Ta7Mo (Cmmm), -2.4% biaxial strain in the (010) plane by vdW-DF2 -> density of states within about 0.2 eV of the Fermi level 1.184 states/eV per atom
hexagonal V4LiCuC2 (P-6m2), lattice parameters set to V4AuCuC2 values by HISS -> density of states within about 0.2 eV of the Fermi level 0.518 states/eV per atom
TaWMo2As4 (Amm2), on the lattice of TaWMo2P4 by WC -> density of states within about 0.2 eV of the Fermi level 0.377 states/eV per atom
PdCuO2 (R-3m) by HSE06 (remark: doubtful: the run may have ended in a false, metastable or unconverged electronic or spin state) -> density of states within about 0.2 eV of the Fermi level 0.527 states/eV per atom, mean Fermi velocity 4.140 10⁵ m/s
L12 Fe3Ga (Pm-3m), +2% biaxial strain in the (001) plane by LDA -> density of states within about 0.2 eV of the Fermi level 0.640 states/eV per atom, mean Fermi velocity 2.637 10⁵ m/s, spin polarisation near the Fermi level -1.53 %, largest spin moment on one atom 2.306 μB, energy relative to the unstrained cell 2.576 meV/atom, mean in-plane stress, positive in tension 1.445 GPa; vs experimental value: unstrained Fe3Ga (Fm-3m): ordered moment = 1.7 μB (for Fe)
tetragonal ordered ScW0.5Mo0.5 (P4mm) by PBEsol -> density of states within about 0.2 eV of the Fermi level 0.784 states/eV per atom, mean Fermi velocity 3.331 10⁵ m/s, shear modulus (Hill average) 58.41 GPa, Young's modulus (Hill average) 147.4 GPa, elastic constant C11 256.4 GPa, elastic constant C12 60.48 GPa
SrAg2SnSi (I4mm), on the lattice of SrMg2SnSi by HSE06 (remark: doubtful) -> density of states within about 0.2 eV of the Fermi level 0.313 states/eV per atom
orthorhombic Hf2ZrTiSi2 (Fmm2) by TM -> density of states within about 0.2 eV of the Fermi level 0.464 states/eV per atom